With LDA, we obtain for ThGa<sub>2</sub> (space group P6/mmm) (biaxial ε<sub>∥</sub> = +1.5%, (0001) plane) a calculated bandgap energy of 0.0 eV. In experiments on unstrained ThGa2 (phase not stated), the band gap is 0 eV (a metal, no gap).
With PET-OMat-S (machine-learned potential), we obtain for ZrHf<sub>2</sub>Nb<sub>2</sub>N<sub>5</sub> (space group Imm2) a mean atomic volume of 12 A^3/atom.
With MACE-MPA-0 (machine-learned potential), we obtain for rock-salt SnSb (space group Fm-3m) (-1% uniaxial strain along [111]) a mean atomic volume of 29 A^3/atom. When unstrained SnSb (Fm-3m) is measured, the volume is 28.79 Å³/atom (diffraction).
Calculations on CdPbTe<sub>2</sub> (space group P3m1) with PBE (remark: doubtful) yield a m<sub>h</sub>* (harmonic average over directions) of 0.521 m0.
With r²SCAN, we obtain for lithium iron dioxide (space group P6<sub>3</sub>mc) (remark: not the ground state) a calculated bandgap energy of 0.7 eV.
Calculations on Ti<sub>2</sub>P<sub>2</sub>As<sub>3</sub>Br<sub>3</sub> (space group Cm) with LDA yield a ΔE<sub>f</sub> of -0.6 eV per atom.
With LAK, we obtain for ReSnTe<sub>4</sub> (space group P3m1) (remark: doubtful: it includes the strain energy of another functional's geometry) a ΔE<sub>f</sub> of 0.3 eV per atom.
With GFN1-xTB (tight binding), we obtain for boron nitride (space group P-6m2) (biaxial ε<sub>∥</sub> = -0.8%, (0001) plane) a total energy per atom referenced to zero strain of 4.068 meV per atom and a mean in-plane stress σ<sub>∥</sub> (positive = tensile) of -8.971 GPa.
Calculations on CaTi<sub>2</sub>O<sub>5</sub> (space group Pmmn) (pressure: 5 GPa) with GFN1-xTB (tight binding) (remark: doubtful: it relaxed to a cell whose proportions differ from the given one's by over 8%) yield a mean atomic volume of 8 A^3/atom.
With PBE, we obtain for CdMgS<sub>2</sub> (space group R3m) (biaxial ε<sub>∥</sub> = +1.5%, (0001) plane) a calculated direct band gap of 1.804 eV.
Calculations on a sheet of PbCdBr4 (+0.5% biaxial strain in its plane) with GLLB-SC yield a conduction-band effective mass of 0.64 m0.
With MACE-MPA-0 (machine-learned potential), we obtain for a 2D sheet of Ge<sub>2</sub>PBr (-2% in-plane biaxial strain) a total energy per atom referenced to zero strain of 4.393 meV per atom and an avg. in-plane σ<sub>2D</sub> (tension > 0) of -1.721 N/m.
Calculations on Al<sub>2</sub>AsSb (space group R3m) with revPBE+D3(BJ) yield a m<sub>h</sub>* (harmonic average over directions) of 0.216 m0.
Calculations on MnPdCoPt<sub>5</sub> (space group Pmm2) with PBEsol yield a ΔE<sub>f</sub> of -0.1 eV per atom.
With PBE, we obtain for elemental sulfur (space group Pm-3m) (uniaxial strain ∥ [111]: +0.5%) (remark: doubtful: the k-mesh, or the interpolation on it, may be too coarse) a total energy per atom referenced to zero strain of -0.063 meV per atom and an axial stress under uniaxial loading (tensile positive) of -0.100 GPa.
With PBE+D3(BJ), we obtain for W<sub>2</sub>S<sub>3</sub>Se (space group Cm) (pressure: 2 GPa) a calculated bandgap energy of 0.7 eV.